Computed values

| Crystal | Symmetry | System | Method | Remark | Result | experiment |
|---|---|---|---|---|---|---|
| CdGeO$_{4}$Zn | P2/m | - | DFT (r2SCAN) | - | median optical transition energy 9.312 eV | - |
| Ge$_{2}$NiPdPt$_{2}$ | P3m1 | pressurized to 4.5 GPa | WC | - | DOS near E$_{F}$ (about ±0.2 eV) 0.381 states/eV per atom | - |
| CdO | Fm-3m | - | vdW-DF3-opt2 | - | DOS near E$_{F}$ (about ±0.2 eV) 0.256 states/eV per atom; mean Fermi velocity ⟨v$_{F}$⟩ 2.288 10⁵ m/s | - |
| AuCu3-type In$_{3}$U | - | - | DFT (r2SCAN) | - | mean atomic volume 25 Å3/atom | volume = 24.35 Å³/atom (diffraction) |
| AlCdCuO$_{3}$ | Cm | - | DFT (PBEsol) | - | mean atomic volume 12 Å3/atom | - |
| CuIn$_{4}$La$_{2}$Pd$_{3}$ | P$\bar{4}$m2 | - | vdW-DF-cx | - | DOS near E$_{F}$ (about ±0.2 eV) 0.693 states/eV per atom | - |
| GaIn$_{6}$P$_{7}$ | R3 | - | hybrid DFT (HSE06) | - | calculated energy band gap 1.6 eV | - |
| BaHfSb2O8 | P-3m1 | - | SCAN | - | E$_{f}$ -2.3 eV atom⁻¹ | - |
| AuIn$_{2}$ | Pnma | (100) biaxial strain, ε = -1.6% | DFT (r2SCAN) | doubtful | DOS near E$_{F}$ (about ±0.4 eV) 0.354 states/eV per atom | - |
| Al$_{5}$TiW$_{2}$ | P4/mmm | - | EAM (force field) | without LO-TO splitting | top zone-centre optical mode 282 1/cm | - |
| CoF$_{6}$GaK | P312 | - | DFT (PBEsol) | - | mean atomic volume 15 Å3/atom | - |
| CoNiPt$_{2}$ | P$\bar{6}$m2 | - | PBEsol+DMFT | - | maximum dynamically screened moment of a d shell in the paramagnetic state 1.562 μB; instantaneous d-shell moment (maximum over sites) 1.894 μB; quasiparticle mass renormalisation 3.145 | - |
| CS$_{2}$ | P4$_{2}$/mnm | pressurized to 4.5 GPa | rVV10 | without LO-TO splitting | top zone-centre optical mode 1485 1/cm | CS2 (Cmce) at ambient pressure: highest zone-centre phonon = 1530 cm⁻¹ (ATR infrared) |
| AuBr$_{6}$CuK$_{2}$ | I4/mmm | - | DFT (PBEsol) | - | absorption edge at α = 10 μm⁻¹ 0.690 eV; refractive index at a wavelength of 589 nm 1.145; k (589 nm) 1.102; refractive index at a wavelength of 193 nm 2.115; k (193 nm) 0.751 | - |
| tetragonal CHN | - | pressurized to 2 GPa | r2SCAN+D3(BJ) | - | mean atomic volume 11 Å3/atom | - |
| AgGaSe2 | P42/m | - | DFT (PBEsol) | - | absorption edge at α = 10 μm⁻¹ 2.745 eV; power reflection coefficient at 589 nm 22.73 %; refractive index at a wavelength of 589 nm 2.822; k (589 nm) 0.000; refractive index at a wavelength of 193 nm 1.933; k (193 nm) 2.012 | AgGaSe2 (chalcopyrite, I-42d): refractive index = 2.57 |
| Ru$_{2}$VZn | Fm$\bar{3}$m | - | hybrid DFT (HSE06) | - | B$_{0}$ 257 GPa | - |
| AgAl$_{5}$IrY | C2/m | - | DFT (r2SCAN) | - | lattice parameter a 8.470 Å; cell parameter along the b axis 9.685 Å; lattice parameter c 8.047 Å; mass density 5.990 g/cm³; mean NN distance 2.570 Å; β (conventional cell) 118.4 ° | - |
| Cr$_{3}$Mn$_{2}$Mo$_{2}$Ru | Pmmm | pressurized to 3 GPa | WC | doubtful | DOS near E$_{F}$ (about ±0.2 eV) 0.974 states/eV per atom; near-E$_{F}$ spin polarization 49.15 %; highest spin moment of any atom 2.767 μB | - |
| Co$_{2}$Pt$_{7}$ | P$\bar{3}$1m | - | DFT (PBEsol) | - | DOS near E$_{F}$ (about ±0.2 eV) 1.173 states/eV per atom; near-E$_{F}$ spin polarization -36.20 %; G$_{VRH}$ 102.7 GPa; E$_{VRH}$ 273.4 GPa; C$_{11}$ 428.9 GPa; C$_{12}$ 200.3 GPa | - |
| Co$_{4}$Ga$_{3}$V | Cmcm | pressurized to 5 GPa | PBEsol+DMFT | - | calculated energy band gap 0.0 eV | - |
| TiV$_{2}$W | Immm | - | HSE12s | - | mean atomic volume 15 Å3/atom | - |
| In$_{2}$MgSe$_{6}$Si | R$\bar{3}$ | - | DFT (r2SCAN) | - | mean atomic volume 23 Å3/atom | - |
| In2GaAlSb4 | Amm2 | +0.5% (001) biaxial strain | DFT (r2SCAN) | - | lowest optical-branch frequency at the BZ center (negative for an imaginary mode) 35.89 1/cm | - |
| PtSe$_{6}$SnZr | P3m1 | - | rev-vdW-DF2 | - | mean atomic volume 24 Å3/atom | - |
| B$_{3}$Cr | R$\bar{3}$m | - | DFT (PBEsol) | - | B$_{0}$ 266 GPa | - |
| MnO$_{6}$SeSr | P312 | - | PBEsol+SOC | - | magnetic moment 0.3 μ_B/atom | - |
| InNb$_{2}$O$_{6}$ | C2/m | - | DFT (PBEsol) | - | E$_{f}$ -2.4 eV atom⁻¹ | - |
| Pd3InSn2Sb6 | R-3 | - | AM05 | - | DOS near E$_{F}$ (about ±0.4 eV) 0.531 states/eV per atom | - |
| CrMo$_{3}$V$_{8}$ | C2/m | (100) biaxial strain, ε = +1.5% | DFT (r2SCAN) | - | distance from vanadium to the furthest atom in its first coordination sphere 3.112 Å; ε$_{zz}$ (z normal to the (100) plane) -1.701 % | - |
| PdV7Ge4 | P-3m1 | on the lattice of PdNi7Ge4 | DFT (PBEsol) | - | mean NN distance 2.413 Å; d$_{avg}$ (V site to first-shell neighbours) 2.592 Å | - |
| Sn4H8N2S2 | C2/c | - | r2SCAN+rVV10 | - | E$_{f}$ 0.2 eV atom⁻¹ | - |